CaCo2Sn2 [I4/mmm] | DFT (PBEsol) | volume 19.3 Å³/atom
BaCaCdSb2 [Cmc21, #36], +1% uniaxial strain along [100] | PET-OMAD-S (machine-learned potential) | volume 32.1 Å³/atom
WO2 [I41/amd] | DFT-LDA | volume 10.4 Å³/atom; vs experimental value: WO2 (P21/c): volume = 11.09 Å³/atom (diffraction)
C28H22O2S4 [P21/c, #14] | rVV10 | volume 10.5 Å³/atom; vs experimental value: volume = 10.96 Å³/atom (173 K, diffraction)